First-principles data

AM05 predicts that SnSi2O6 in C2 has an electron band mass of 0.71 m_0.

GGA-PBEsol gives NiMn in P-6m2 (remark: not the ground state; doubtful) a formation energy from the elements of 0.05 eV atom⁻¹.

HSE06@PBE gives ordered Ga₀.₇₅Al₀.₂₅N in Pmc2₁ (uniaxial [100] strain of +3%) a calculated minimum direct band gap of 3.341 eV. In experiments on Ga0.75Al0.25N (alloy, P63mc), the band gap is 3.95 eV (film, 106 nm, 300 K, spectroscopic ellipsometry).

GGA-PBEsol predicts that Ti₅Al₂C₃ MAX phase ((0001) in-plane biaxial strain of +3%, no out-of-plane cell relaxation) has a near-Fermi-level density of states (DOS, window half-width ≈ 0.2 eV) of 0.309 states/eV per atom.

LDA gives InGa₅P₃As₃ in Cm ((001) in-plane biaxial strain of -2.25%, no out-of-plane cell relaxation) an electron band mass of 0.12 m_0.

mBJ predicts that xanthoconite Ag₃AsS₃ (uniaxial [001] strain of -1%) (remark: doubtful) has a directional harmonic mean hole mass ⟨1/mh*⟩⁻¹ of 1.738 m_0.

GGA-PBE predicts that VSi in Fm3̄m has a formation energy from the elements of 0.00 eV atom⁻¹.

GGA-PBEsol predicts that ZrSi₃C₂Ge₂ in P3m1 has a lattice parameter a of 3.190 angstrom, a unit-cell edge length c of 13.54 angstrom, a ρ of 4.798 g/cm^3 and an average nearest-neighbor distance of 2.108 angstrom.

GGA-PBEsol gives Sr₂AlTaTe₆ in C2/m a formation energy from the elements of -0.67 eV atom⁻¹.

rSCAN gives PbSn in R-3m (remark: doubtful: it includes the strain energy of another functional's geometry) an energy per atom referenced to the P2/c structure of 6.08 meV/atom.

PET-OMat-S (machine-learned potential) gives ordered In₀.₅Ga₀.₅P₀.₅As₀.₅ in R3m (uniaxial [0001] strain of +1.5%) (remark: without LO-TO splitting) a maximum zone-center phonon frequency (no LO-TO splitting) of 297 1/cm.

LDA predicts that V₂TaTiC₄ in P2/c (+1.5% equibiaxial strain in (100)) has a near-Fermi-level density of states (DOS, window half-width ≈ 0.4 eV) of 0.453 states/eV per atom.

GGA-PBE predicts that Y₄FePb₁₂ in Im3̄m has a total magnetic moment per atom of 0.15 μB per atom.

HSEsol gives FeS in Fm3̄m (remark: not the ground state) a calculated bandgap of 0.00 eV. Experiment gives FeS (P-62c) a band gap of 0.1 eV (p-type).

GGA-PBE predicts that ordered InP₀.₅As₀.₅ in P4̄m2 has a transverse sound velocity vt of the polycrystalline aggregate of 2.346 km/s and a Debye temperature from elastic constants of 256.2 K.

SevenNet-l3i5 (machine-learned potential) gives Ru₂Cu₃ in R3̄m a formation energy from the elements of 0.15 eV atom⁻¹.

PET-OMat-S (machine-learned potential) gives ordered In₀.₅Al₀.₅P₀.₅As₀.₅ in Pmm2 (keeping the InGaPAs lattice) (remark: without LO-TO splitting) a maximum zone-center phonon frequency (no LO-TO splitting) of 378 1/cm.

GGA-PBEsol predicts that Li₃AsO₄ in Pmn2₁ has an electron band mass of 0.60 m_0.

PET-OMat-S (machine-learned potential) predicts that ordered Zr₀.₅Ti₀.₅O₂ in I4₁/a has a V/N of 11.0 Å³/atom.

GGA-PBE gives KNbSe2 in P63/mmc (-1% biaxial strain in the (0001) plane) a lowest Γ-point phonon frequency excluding acoustic modes (imaginary reported as negative) of 37.10 1/cm.

GGA-PBEsol predicts that LaFe₂P₂ in I4/mmm has a bulk resistivity × MFP, c direction of 7.843 10⁻¹⁶ Ω m².

MEAM (force field) gives B1 AlN (+1.2% [001]/[110] shear strain) a strain-induced change in total energy of 1.042 meV/atom and a stress in shear of 3.253 GPa.

rigid-ion Morse (force field) predicts that ordered Ge₀.₅Si₀.₅O₂ in P2₁ (-1.5% equibiaxial strain in (001)) (remark: without LO-TO splitting) has a maximum zone-center phonon frequency (no LO-TO splitting) of 1099 1/cm.

vdW-DF-cx gives CuMnO₂ in P1̄ (-1.2% equibiaxial strain in (100)) a total magnetic moment per atom of 0.00 μB per atom.

EAM (force field) predicts that Fe₂Co₅Ni in P4/mmm (uniaxial [001] strain of +2%) has a V/N of 11.2 Å³/atom.

rev-vdW-DF2 predicts that MoTeO₆ in Pmn2₁ (+2% equibiaxial strain in (010)) has a V/N of 12.4 Å³/atom.

GGA-PBEsol predicts that γ-TiCu in P4/nmm (+1.5% uniaxial strain along [110]) (remark: doubtful) has a uniaxial normal stress (compression negative) of 2.713 GPa.

LDA gives ordered W₀.₇₅Mo₀.₂₅SeTe in Pm a calculated bandgap of 0.83 eV.

GGA-PBE predicts that YSc₂Al₃N₆ in C2/m has a directional harmonic mean hole mass ⟨1/mh*⟩⁻¹ of 0.296 m_0.

GGA-PBE gives Mg₆STe₅ in Cm a directional harmonic mean hole mass ⟨1/mh*⟩⁻¹ of 0.534 m_0.

HSE06+D3(BJ) predicts that cubic GaAs has a calculated minimum direct band gap of 1.389 eV. Experimentally, it has a band gap of 1.43 eV (zincblende).

r²SCAN predicts that InScO3 in P3m1 (+1.2% biaxial strain in the (11-20) plane) has a lattice parameter a of 3.405 angstrom, a unit-cell edge length c of 6.035 angstrom, a ρ of 5.762 g/cm^3, an average nearest-neighbor distance of 2.122 angstrom, a shortest O nearest-neighbour distance of 2.000 angstrom and a d_max from O to its first coordination shell of 2.949 angstrom.